First-principles data

formula & symmetry & system & experiment & functional & remark & result \\
\hline
Zr₄AuAlN₂ & P6̄m2 & - & - & MACE-MPA-0 (machine-learned potential) & - & lowest ω_opt(Γ) (< 0 if imaginary) 58.28 cm-1 \\
ScCu4Cd & F-43m & +2.4% biaxial strain in the (110) plane & - & r2SCAN+SOC & - & mean density of states in a window of roughly ±0.2 eV centred on E_F 0.477 states/eV per atom; strain energy 11.71 meV atom⁻¹; mean in-plane stress (negative in compression) 5.184 GPa \\
ScAgCuSi & F4̄3m & - & - & DFT-LDA & - & mean density of states in a window of roughly ±0.2 eV centred on E_F 0.287 states/eV per atom; Fermi-surface average of v_F 7.806 10⁵ m/s \\
Sc₂AgZn & P4/mmm & - & - & AM05 & - & average volume per atom 18.7 Å3/atom \\
4Hb-TaS₂ & - & (0001) in-plane biaxial strain of +1% & unstrained TaS2 (Fmm2): volume 35.06 Å³/atom (diffraction) & r2SCAN+D3(BJ)-ATM & - & average volume per atom 19.7 Å3/atom \\
Mg₃ZnS₄ & R3̄m & - & - & GGA-PBEsol & - & ρ_calc 3.258 g/cm³; mean distance to the closest neighbouring atom 2.561 Å; a-axis length 3.637 Å; unit-cell parameter c 35.58 Å; S-site bond length averaged over the 6 nearest neighbours 2.570 Å \\
MgTaN₂ & I4₁/amd & - & - & MACE-MPA-0 (machine-learned potential) & without LO-TO splitting & top zone-centre optical mode 508 cm-1 \\
Na2La4Ta2S11O & P1 & - & - & BEEF-vdW & doubtful: it includes the strain energy of another functional's geometry & excess enthalpy over a mechanical mixture of P21/c NaLa₂TaO₆ and P21/c NaLa₂TaS₆ 14.14 meV atom⁻¹ \\
Ba₂PbF₆ & Immm & (010) in-plane biaxial strain of +1.6% & - & optB88-vdW & - & strain energy 3.126 meV atom⁻¹; mean in-plane stress (negative in compression) 1.656 GPa \\
wolframite-type ScTaO₄ & - & (010) in-plane biaxial strain of +0.75% & - & r2SCAN meta-GGA & - & strain energy 1.377 meV atom⁻¹; mean in-plane stress (negative in compression) 2.520 GPa \\
HfCo₃Zn₂ & P4/mmm & with the lattice vectors of VCo₃Zn₂ & - & HSE06 hybrid DFT & - & lowest ω_opt(Γ) (< 0 if imaginary) 116.7 cm-1 \\
MgZn₅Se₄Te₂ & P31m & - & - & GGA-PBEsol & doubtful & static dielectric constant ε_0 10.0 \\